Simulation summary

Cs₅AgCl₄ (No. 139); r2SCAN-L; V/N 44 Å³/atom
Zn₂HgPI₃ (No. 6); DFT-r2SCAN; V/N 33 Å³/atom
B2 PdAl (Pm-3m); DFT-r2SCAN; V/N 14 Å³/atom
SrMg₂As₂ (No. 139); DFT-r2SCAN; V/N 24 Å³/atom
Li2CoSnO4 (P2/m); MACE-MPA-0 (machine-learned potential); V/N 10 Å³/atom
MnPd₂Cu (No. 225); DFT-HSE06; V/N 14 Å³/atom
Rb₂SrPb₂Se₄ (No. 12); DFT-r2SCAN; V/N 35 Å³/atom
Ga₃Al₂P₃As₂ (No. 44); DFT-r2SCAN; V/N 21 Å³/atom
CdWS₄ (No. 88); mBEEF; V/N 29 Å³/atom
TiSb2 (P4/nmm); DFT-r2SCAN; V/N 23 Å³/atom; vs lab value: TiSb2 (I4/mcm): volume = 21.51 Å³/atom (293 K, diffraction)
MgNiCuZn (No. 216); DFT-HSE06; V/N 13 Å³/atom
HfO2 (Pca21), at 10 GPa; PET-OMAD-S+D3(BJ) (machine-learned potential); V/N 10 Å³/atom; vs lab value: HfO2 (P21/c) at ambient pressure: volume = 11.53 Å³/atom (diffraction)